Calculated properties

Q: What does HSE06 give for CoTi2 (#140)?
A: The volume is 15 Å³ per atom.
Measurements on CoTi2 (Fd-3m) find a volume of 12.70 Å³/atom (diffraction).

Task: estimate the PBEsol result for Cs2KLa3Se6 (C2/m).
Answer: volume 34 Å³ per atom

Task: estimate the r2SCAN result for AuPd3Fe2 (#123).
Answer: volume 15 Å³ per atom

Task: estimate the r2SCAN result for In2Al2NP3 (Pmm2).
Answer: volume 20 Å³ per atom

Q: What does AM05 give for cubic K2CsSb?
A: The volume is 41 Å³ per atom.

Q: What does r2SCAN give for MgCdZnSe2S (C2)?
A: The volume is 25 Å³ per atom.

Q: What does SCAN+rVV10 give for Al6P5As (#115)?
A: The volume is 21 Å³ per atom.

Q: What does PBEsol give for NiZr2Si2 (#71)?
A: The volume is 16 Å³ per atom.